r²SCAN predicts that ordered Cd0.75Zn0.25Se0.25Te0.75 [R3m, rhombohedral] (remark: without LO-TO splitting) has a top optical phonon of 212 cm-1.
PBEsol predicts that TiZr3O8 [I-42m] (remark: without LO-TO splitting) has a top optical phonon of 730 cm-1.
r²SCAN predicts that ordered Cd0.25Zn0.75Te [P-4m2, tetragonal] (+1.6% biaxial (001) strain at constant perpendicular cell length) (remark: without LO-TO splitting) has a top optical phonon of 183 cm-1.
PBEsol gives PbCl2-type BaF2 (remark: without LO-TO splitting) a top optical phonon of 337 cm-1. As measured, BaF2 (fluorite, Fm-3m) has a highest zone-centre phonon of 240.9 cm⁻¹ (single crystal, 300 K, Raman spectroscopy).
Stillinger-Weber (force field) predicts that ordered Hg0.8Cd0.2S [R3m, rhombohedral] (remark: without LO-TO splitting) has a top optical phonon of 368 cm-1.
rVV10 gives Cd2Al2Se5 [P-3m1] (remark: without LO-TO splitting) a top optical phonon of 428 cm-1.
vdW-DF3-opt2 gives GeC2N4 [Pn-3m, cubic] (remark: without LO-TO splitting) a top optical phonon of 2431 cm-1.
PBEsol predicts that ordered Na0.5Li1.5BF5 [C2/m, monoclinic] (+1% biaxial (001) strain at constant perpendicular cell length) (remark: without LO-TO splitting) has a top optical phonon of 1071 cm-1.
optB88-vdW predicts that HfIrSn [F-43m] (remark: without LO-TO splitting) has a top optical phonon of 152 cm-1.
PET-OMat-S (machine-learned potential) predicts that SrMgPdGe2 [I-4m2] (remark: without LO-TO splitting) has a top optical phonon of 267 cm-1.
PBEsol predicts that MgHgS2 [P-4m2] (at 1 GPa) (remark: without LO-TO splitting) has a top optical phonon of 359 cm-1.
r2SCAN+D3(BJ) gives NOF [P212121] (at 4.5 GPa) (remark: doubtful: the cells may differ in a second way, such as a distortion that only some of them made, so their differences needn't come from the stated change; without LO-TO splitting) a top optical phonon of 2179 cm-1.
HSE06 gives ordered ZnS0.5Te0.5 [P-4m2, tetragonal] (remark: without LO-TO splitting) a top optical phonon of 260 cm-1.
rev-vdW-DF2 gives Al2SSe2 [C2/m] (remark: without LO-TO splitting) a top optical phonon of 439 cm-1.
PBEsol predicts that Rh3PdGa2 [P-3m1, trigonal] (remark: without LO-TO splitting) has a top optical phonon of 255 cm-1.
PET-OMat-S (machine-learned potential) gives ordered Cs0.5K0.5Br0.5I0.5 [R3m, rhombohedral] (remark: without LO-TO splitting) a top optical phonon of 102 cm-1.